Computed values

Q: What does r²SCAN give for a sheet of SrGeO2?
A: The electron affinity is 0.65 eV.

Task: estimate the RPBE result for fcc Co.
Answer: elastic constant C12 149.0 GPa, elastic constant C44 130.3 GPa, largest local magnetic moment (spin contribution) 1.762 μ_B, VRH Poisson's ratio 0.286, longitudinal wave velocity of the polycrystalline aggregate 5.971 km s⁻¹ and speed of sound (shear waves, polycrystal) 3.269 km s⁻¹
In the lab, it shows a C12 of 160 GPa (298 K), a C44 of 92 GPa (298 K) and a Poisson's ratio of 0.337 (β (fcc), 298 K). In the lab, Co (P63/mmc) shows a longitudinal speed of sound of 5.73 km/s (298 K) and a transverse speed of sound of 3000 m/s. In the lab, Co (cubic close-packed (fcc), nanocrystalline, Fm-3m) shows an ordered moment of 1.8 μB (film, 21.6 nm, for Co, 300 K, SQUID magnetometry).

Q: What does GGA-PBE give for InGaAsBi (Pmm2)?
A: The bulk elastic modulus is 41 GPa.

Q: What does PET-OMat-S (machine-learned potential) give for YAlP2 (P3m1)?
A: The average volume per atom is 25.8 Å^3/atom.

Q: What does r²SCAN give for BaSrTiZrO6 (F-43m) (remark: doubtful)?
A: The harmonic average of the effective mass of holes over crystal directions is 1.196 m₀.

Q: What does LDA give for ScTaO4 (P-4m2)?
A: The lowest zone-center optical phonon frequency (negative if imaginary) is -113.6 cm⁻¹.

Task: estimate the PET-OMat-S (machine-learned potential) result for WNb2 (P-3m1).
Answer: average volume per atom 17.5 Å^3/atom

Task: estimate the PBEsol+D3(BJ) result for ZnGeN2 (R3m).
Answer: theoretical electronic band gap 0.00 eV
Experimentally, ZnGeN2 (Pna21) has a band gap of 3.2 eV.